{"compound": "Al3AsPSb", "space_group": "C222, #21", "method": "evGW0@r2SCAN", "calculated band gap [eV]": 1.57}
{"compound": "La2AgAl7", "space_group": "P-4m2", "method": "rev-vdW-DF2", "volume [Å³/atom]": 21.0}
{"compound": "In2O3", "space_group": "C2/m, #12", "system": "-3% [100] uniaxial strain", "method": "PET-OMAD-S (machine-learned potential)", "remark": "without LO-TO splitting", "highest zone-center phonon [cm-1]": 665, "measured": "unstrained In2O3 (cubic bixbyite, Ia-3): highest zone-centre phonon 628 cm⁻¹ (powder, 300 K, Raman scattering)"}
{"compound": "ScTi", "space_group": "P-6m2", "system": "1 + 1 superlattice", "method": "PBEsol", "transverse speed of sound in a polycrystal [km/s]": 3.507, "elastic Debye temperature [K]": 429.4}
{"compound": "CaSnZn2", "space_group": "Fm-3m, #225", "method": "r2SCAN+rVV10", "volume [Å³/atom]": 20.7}
{"compound": "Cd3SSe4Sn2", "space_group": "Imm2, #44", "method": "HSE06", "calculated band gap [eV]": 2.11}
{"compound": "B3CPt8", "space_group": "P4/mmm, #123", "method": "WC", "calculated band gap [eV]": 0.00}
{"compound": "As4Ba4CdZn", "space_group": "Cm, #8", "method": "PBEsol", "remark": "without LO-TO splitting", "highest zone-center phonon [cm-1]": 174}
{"compound": "B4InSc3", "space_group": "Pmmm, #47", "method": "HSE06", "volume [Å³/atom]": 12.8}
{"compound": "chalcostibite CuS2Sb", "system": "+2.4% [100] uniaxial strain", "method": "r2SCAN+D3(BJ)", "energy relative to the unstrained cell [meV/atom]": 3.730, "uniaxial stress, positive in tension [GPa]": 2.418}
{"compound": "Al3GaTa6Zn2", "space_group": "C2, #5", "method": "HISS", "density of states within about 0.4 eV of the Fermi level [states/eV per atom]": 0.267, "energy of mixing from Ta2ZnAl and Ta2GaAl in the Amm2 structure [meV/atom]": -14.67}
{"compound": "As2Ni", "space_group": "Pnnm, #58", "system": "constrained to the NiP2 lattice", "method": "r2SCAN", "resistivity at 300 K [μΩ cm]": 12.1}